DFT results

LuB3O6 (Cc) was studied in GGA-PBE, where its calculated smallest valence-to-conduction band separation at the same k-point equals 5.44 eV.
TbHf2B6 (P6/mmm) was studied in GGA-PBE, where its modulus of rigidity (G) equals 209.1 GPa and its Young's modulus equals 476 GPa.
RbYF4 (P2_1/c) was studied in r²SCAN, where its average volume per atom equals 15.9 A^3/atom.
Li2LuYO4 (Pc) was studied in HSE06, where its calculated smallest valence-to-conduction band separation at the same k-point equals 6.07 eV and its ρ equals 6.63 g/cm3.
Within r²SCAN, CuFe2CrS5 (P2_1/m) is found to have an E_f of -0.66 eV/atom.
BaTh2O2N2 (R-3m) was studied in r2SCAN+rVV10, where its average volume per atom equals 17.4 A^3/atom.
YSbTe (P4/nmm) was studied in r²SCAN, where its average volume per atom equals 28.3 A^3/atom.
Within r²SCAN, LaAuSn (P6_3mc) (no spin) is found to have an E_f of -0.96 eV/atom.
Within r²SCAN, NaCaAsO4 (Pnma) is found to have a ρ of 3.37 g/cm3, an E_compound − E_competing phases of -46 meV atom⁻¹ and a cohesion energy of 4.79 eV/atom.
Experimentally, BaBe2Si2O7 (Pmn21) has a volume of 11.17 Å³/atom (diffraction). BaBe2Si2O7 (Fmm2) was studied in r²SCAN, where its average volume per atom equals 11.2 A^3/atom.
Within r²SCAN, CaCrAs (Pnma) is found to have an average volume per atom of 20.8 A^3/atom.
Mn2NiH6 (Immm) was studied in r²SCAN, where its average volume per atom equals 6.0 A^3/atom.
Within r²SCAN, GdIrBi (Pnma) (remark: the magnetic order is undecided) is found to have a magnetic moment of 0.00 Bohr magnetons per atom.
Dy2PdPt3In2 (P-4m2) was studied in GGA-PBE, where its average volume per atom equals 19.7 A^3/atom.
Within r2SCAN+U, NaCaFeF6 (P312) (remark: the magnetic order is undecided) is found to have a magnetic moment of 0.00 Bohr magnetons per atom.
V2MoO6 (C2/m) was studied in r²SCAN, where its average volume per atom equals 10.3 A^3/atom.
NaAg2SbS3 (Cc) was studied in HSE06, where its calculated smallest valence-to-conduction band separation at the same k-point equals 2.56 eV.
Bi2Co3O8 (R-3m) was studied in a learned potential, on a structure that the potential relaxed and DFT didn't, where its equilibrium volume V0 from ML force field relaxation only (no DFT relaxation) equals 11.90 A^3/atom, its ΔEf with both energy and relaxation from an ML potential instead of DFT equals -1.145 eV/atom and its ΔE_MLIP vs. competing phases (MLIP-relaxed, not DFT-relaxed) equals 85 meV atom⁻¹.
Within r²SCAN, Rb2CrCl4 (I4/mmm) is found to have an E_f of -1.93 eV/atom.
Within r²SCAN, LiCaAgC4 (Cm) is found to have a ρ of 3.37 g/cm3, an E_compound − E_competing phases of 325 meV atom⁻¹ and a cohesion energy of 5.11 eV/atom.
Within HSE06, PdSeCl (C2/m) is found to have a calculated energy band gap of 1.65 eV.
Within r²SCAN, 2H-LiTaS2 (P6_3/mmc) is found to have an average volume per atom of 15.7 A^3/atom.
NaCuNb2S4 (P-6m2) was studied in r²SCAN, where its magnetic moment equals 0.00 Bohr magnetons per atom.
Cs2Ra2Pt3 (I2_13) was studied in HSE06, where its calculated energy band gap equals 1.42 eV.
Rh4As3Te5 (R3) was studied in r²SCAN, where its magnetic moment equals 0.00 Bohr magnetons per atom.
Within r2SCAN+rVV10, Li3BF2 (P-6m2) is found to have a ρ of 2.07 g/cm3, an E_compound − E_competing phases of 153 meV atom⁻¹ and a cohesion energy of 4.21 eV/atom.
LuBiO2Cl2 (R3m) was studied in r2SCAN+rVV10, where its E_f equals -2.37 eV/atom.
Within r2SCAN+rVV10, PbSiSe3 (P21/c) is found to have a first-step mass loss due to Se release of 16.7 %.
Ca2Pt2Hg (C2/c) was studied in r²SCAN, where its E_f equals -0.88 eV/atom.
Within GGA-PBE, La2AuIn (Fm-3m) is found to have a ρ of 8.31 g/cm3, an E_compound − E_competing phases of 87 meV atom⁻¹, a cohesion energy of 4.04 eV/atom and a DOS at EF of 1.26 per eV per atom.
Within GGA-PBE, ZrRuTe (F-43m) is found to have a calculated smallest valence-to-conduction band separation at the same k-point of 0.98 eV.
Within r2SCANh, B5C2N5 (Amm2) is found to have a magnetic moment of 0.00 Bohr magnetons per atom.